DFT results

When spinel zinc gallate (space group Fd-3m) is calculated with GGA-PBEsol, the computed Eg is 2.47 eV.
When La4Cu6MnS10 (space group P-1) is calculated with SCAN, the site-resolved spin magnetic moment of Mn is 4.33 Bohr magnetons.
When 1T-titanium disulfide (space group P-3m1) is calculated with B3LYP (remark: it relaxed far from the starting structure), the average volume per atom is 35.9 A^3/atom. As measured, it has a volume of 19.14 Å³/atom (diffraction).
When K2Mo3O10 (potassium trimolybdate) (space group C2/c) is calculated with BLYP, the computed Eg is 3.33 eV.